crystal; space group; system; method; remark; result; expt.
TaW; -; thin film exposing the (100) face, thickness ≈ 11 Å; DFT-r2SCAN; -; workfunction 4.0 eV; -
ordered WSe₁.₅S₀.₅; #8; isolated sheet, number of layers: 1; PBE+D3(BJ); doubtful; ionization potential (IP) 5.0 eV; -
RbMnSb; #129; zinc-on-manganese substitution, ε_biaxial = -1.5%, strain plane (001) in the ordered-cell basis, doping level 1/8; DFT-PBEsol; -; substitutional energy -0.4 eV; -
BSb; F-43m; (110) surface, 9.2 Å film; RPBE; doubtful; calculated minimum direct band gap 1.117 eV; -
GaAl₂P₃; #119; -; DFT-PBE; -; formation energy -0.6 eV per atom; -
InGaAlSb3; Imm2; under +2% of biaxial strain in the (100) plane ({100} on the underlying tetragonal axes); DFT-PBEsol; -; "unit-cell edge length a 4.378 Å; b-axis lattice constant 4.525 Å; length of lattice vector c 19.16 Å"; -
Sc₂InN₃; #139; -; DFT-PBEsol; -; calculated VBM–CBM gap 0.5 eV; -
ordered W₀.₂₅Mo₀.₇₅Se₀.₅Te₁.₅; #6; bismuth-on-tellurium substitution (site 5 of 6), 8.33% Bi substitution; r2SCAN+rVV10; -; "unit-cell edge length a 6.028 Å; b-axis lattice constant 3.479 Å; length of lattice vector c 14.02 Å; mean distance between the dopant and its 3 nearest neighbours 2.870 Å; ΔV_atom/V_atom -0.241 %"; -
Ta₃N₅; #63; (001) facet, film thickness 15.4 Å; BLYP; -; calculated VBM–CBM gap 1.2 eV; -
Ru2Co3Si5; P4/mmm; neutral Co-on-Si antisite (site 3 of 3), 40-atom cell; DFT-PBEsol; -; "average displacement of first-nearest-neighbor atoms away from the defect site 0.027 Å; largest host-atom relaxation distance 0.154 Å"; -
ilmenite NiTiO3; R-3; neutral Ni interstitial, 40-atom cell; DFT-PBE; -; largest host-atom relaxation distance 0.272 Å; -
Ga₂CS; #8; neutral native gallium interstitial, +3.6% biaxial strain in the (101̄0) plane of the ordered structure, 32-atom supercell, referenced to the pure elements; DFT-PBEsol; -; formation energy 2.7 eV; -
hcp Cd; -; (0001) facet, film thickness 15.9 Å; DFT-PBEsol; doubtful: the k-mesh, or the interpolation on it, may be too coarse; average DOS within approximately ±0.2 eV of the Fermi level 0.222 states/eV per atom; -
LaTaO₄; #119; (100) facet, film thickness 4.0 Å; HSE06@PBE; -; electron affinity 2.0 eV; -
rock-salt MnO; Fm-3m; (110) surface, 6.3 Å film; DFT-PBE; not the ground state; "average DOS within approximately ±0.2 eV of the Fermi level 0.560 states/eV per atom; spin polarization ratio near the Fermi energy 31.82 %; largest on-site spin moment 4.388 Bohr magnetons"; -
ordered Hf₀.₈₇₅Zr₀.₁₂₅N; #187; carbon-on-nitrogen substitution (site 4 of 4), 12.5% C substitution; revPBE; -; average DOS within approximately ±0.4 eV of the Fermi level 0.237 states/eV per atom; -
ZrN; #194; -; PET-OMAD-S (machine-learned potential); -; volume 12 Å3/atom; ZrN (Fm-3m): volume = 11.99 Å³/atom (diffraction)
Au₂Cu₃; #12; -; DFT-PBEsol; -; formation energy 0.0 eV per atom; -
ordered W₀.₅Mo₀.₅S₀.₇₅Se₁.₂₅; #156; neutral antisite molybdenum on the tungsten sublattice (site 1 of 2), 36 atoms/cell; HSE03; -; "calculated largest energy gap near the Fermi level 0.926 eV; calculated energy gap between occupied and unoccupied states 0.926 eV"; -
Bi₃As₅; #160; -; PBEsol+D3(BJ); -; calculated VBM–CBM gap 0.0 eV; -
zinc-blende GaP; F-43m; (110) surface, 5.8 Å film; DFT-PBEsol; -; "average nearest-neighbor distance ⟨d_NN⟩ 2.335 Å; z_max − z_min of the slab's atomic positions 4.269 Å; shortest nearest-neighbor distance 2.319 Å"; -
Pb₃SiSn₄; #8; -; vdW-DF-C09; -; "average DOS within approximately ±0.4 eV of the Fermi level 0.189 states/eV per atom; ΔE_mix vs. Cm SiSn and Cm PbSn 51.04 meV/atom"; -
CuZnCdScS4; I-4; -; DFT-PBEsol; -; "calculated density 4.101 g/cm3; average nearest-neighbor distance ⟨d_NN⟩ 2.341 Å; unit-cell edge length a 5.498 Å; length of lattice vector c 11.10 Å; average distance between Zn and its 4 nearest neighbours 2.322 Å; average distance between Cd and its 4 nearest neighbours 2.516 Å"; -
BN; #187; isolated sheet, number of layers: 1; r2SCAN+rVV10; -; calculated VBM–CBM gap 5.2 eV; BN (P-6m2): optical gap = 5.83 eV (film, 1 layer, UV-vis absorption)
MgCdZn2S4; P3m1; neutral Cd vacancy, 32-atom cell; DFT-PBE; doubtful; calculated largest energy gap near the Fermi level 1.807 eV; -
Al2SeS; R3m; -; PBE+D3(BJ); -; "unit-cell edge length a 3.636 Å; length of lattice vector c 23.98 Å"; -
chalcopyrite AgAlTe₂; -; mercury-on-silver substitution, 12.5% Hg substitution; DFT-PBE; doubtful; "M_tot per cell 0.500 Bohr magnetons; largest on-site spin moment 0.091 Bohr magnetons"; -
B₂NAs; #12; oxygen-on-nitrogen substitution, +3% biaxial strain in the (010) plane (indexed on the ordered cell), 25% O doping; DFT (LDA); doubtful: the k-mesh, or the interpolation on it, may be too coarse; average DOS within approximately ±0.4 eV of the Fermi level 0.113 states/eV per atom; -
ordered ZnSe₀.₅Te₀.₅; #8; neutral interstitial oxygen, biaxially strained by -1.5% in the (112̄0) plane, supercell of 32 atoms, pure-element chemical potentials; MACE-MPA-0 (machine-learned potential); -; formation energy -0.3 eV; -
InGaAsBi; #160; neutral missing gallium atom, 28 atoms/cell; DFT-PBE; -; "average displacement of first-nearest-neighbor atoms away from the defect site -0.404 Å; largest host-atom relaxation distance 0.421 Å"; -
Ga₂AlAs₃; #1; neutral missing aluminum atom (site 1 of 2), 24-site supercell, all Δμ = 0 relative to the elemental phases; TPSS; doubtful: it includes the strain energy of another functional's geometry; formation energy 3.6 eV; -
ordered In₀.₅Ga₀.₅S; #160; -; PBE+D3(BJ); without LO-TO splitting; highest Γ-point phonon frequency 322 1/cm; -